Task: estimate the rev-vdW-DF2 result for GePbCSn [#156].
Answer: ΔHf 0.83 eV/atom

Task: estimate the PET-OMat-S (machine-learned potential) result for TmHg [Pm-3m].
Answer: ΔHf -0.48 eV/atom

Q: What does PBE+D3(BJ) give for MoSeTe [#187]?
A: The ΔHf is -0.45 eV/atom.

Q: What does LAK give for ThMoB4 [Cmmm] (remark: doubtful: it includes the strain energy of another functional's geometry)?
A: The ΔHf is -0.58 eV/atom.

Task: estimate the DFT-PBE result for a sheet of SbInSe2Te.
Answer: ΔHf -0.28 eV/atom

Q: What does DFT-PBE give for In2BAsSb2 [#156]?
A: The ΔHf is 0.20 eV/atom.

Q: What does SevenNet-0 (machine-learned potential) give for Ba2PbHfO6 [#123]?
A: The ΔHf is -2.57 eV/atom.

Experimentally, KNbO3 (orthorhombic perovskite, Amm2) has a formation enthalpy of -1336 kJ/mol (powder, 298 K, oxide melt solution calorimetry with thermochemical cycle).
Task: estimate the DFT-PBEsol result for tetragonal perovskite potassium niobate.
Answer: ΔHf -2.62 eV/atom

Task: estimate the SevenNet-0 (machine-learned potential) result for FeSbI [Pmn21] (remark: doubtful: it relaxed to a cell whose proportions differ from the given one's by over 8%).
Answer: ΔHf 0.09 eV/atom

Task: estimate the PET-OMAD-S (machine-learned potential) result for AgGeAs [#131].
Answer: ΔHf 0.36 eV/atom

Q: What does PW91 give for Pb2Ag2CTe [#187] (remark: doubtful: it includes the strain energy of another functional's geometry)?
A: The ΔHf is 0.80 eV/atom.

Q: What does PW91 give for HgGeBi2 [#156] (remark: doubtful: it includes the strain energy of another functional's geometry)?
A: The ΔHf is 0.27 eV/atom.

Q: What does PET-OMat-S (machine-learned potential) give for PdCo3 [#47]?
A: The ΔHf is 0.05 eV/atom.

Experimentally, NiTe2 (P-3m1) has a formation enthalpy of -21 kcal/mol (298 K).
Q: What does rev-vdW-DF2 give for 1T-nickel ditelluride?
A: The ΔHf is -0.24 eV/atom.

Q: What does PET-OMat-S+D3(BJ) (machine-learned potential) give for In3GaSe4 [#156]?
A: The ΔHf is -0.49 eV/atom.

Q: What does DFT (r2SCAN) give for Sr2OI2 [#65]?
A: The ΔHf is -2.27 eV/atom.

Task: estimate the DFT-PBE result for TmNiSn [Pnma].
Answer: ΔHf -0.67 eV/atom

Q: What does optB86b-vdW give for ReRu [#221] (remark: doubtful: it includes the strain energy of another functional's geometry)?
A: The ΔHf is 0.58 eV/atom.

Task: estimate the DFT (r2SCAN) result for cubic perovskite SRO.
Answer: ΔHf -2.03 eV/atom

Task: estimate the DFT-PBEsol result for BaZn2PAs [P4mm].
Answer: ΔHf -0.55 eV/atom

Task: estimate the DFT (r2SCAN) result for Li2VNbO6 [#148] (remark: doubtful: it includes the strain energy of another functional's geometry).
Answer: ΔHf -2.53 eV/atom

Task: estimate the DFT-PBEsol result for Ge2ZrHfO6 [#25].
Answer: ΔHf -2.38 eV/atom

Task: estimate the DFT-PBEsol result for LiGaHf2O6 [#25].
Answer: ΔHf -2.57 eV/atom

Task: estimate the DFT-PBE result for Zn3SeTe2 [#21].
Answer: ΔHf -0.38 eV/atom

Q: What does SevenNet-l3i5 (machine-learned potential) give for PbSrTi2O6 [#187]?
A: The ΔHf is -2.47 eV/atom.

Q: What does DFT (r2SCAN) give for Mg5Zn3S8 [R3m] (remark: doubtful: it includes the strain energy of another functional's geometry)?
A: The ΔHf is -1.31 eV/atom.

Q: What does PET-MAD-S 1.6 (machine-learned potential) give for K2SnWF12 [#65]?
A: The ΔHf is -2.91 eV/atom.

Q: What does rSCAN give for WTaC2 [P4/mmm]?
A: The ΔHf is -0.25 eV/atom.

Task: estimate the AM05 result for Sr2Ru2N3F3 [#42] (remark: doubtful: it includes the strain energy of another functional's geometry).
Answer: ΔHf -1.24 eV/atom

Task: estimate the MACE-MPA-0 (machine-learned potential) result for TaMoS4 [#164] (remark: doubtful: it includes the strain energy of another functional's geometry).
Answer: ΔHf -0.93 eV/atom

Q: What does DFT-PBEsol give for ScGaN2 [P3m1]?
A: The ΔHf is -1.11 eV/atom.

Task: estimate the DFT-PBE result for InAl2BSb4 [#156].
Answer: ΔHf 0.16 eV/atom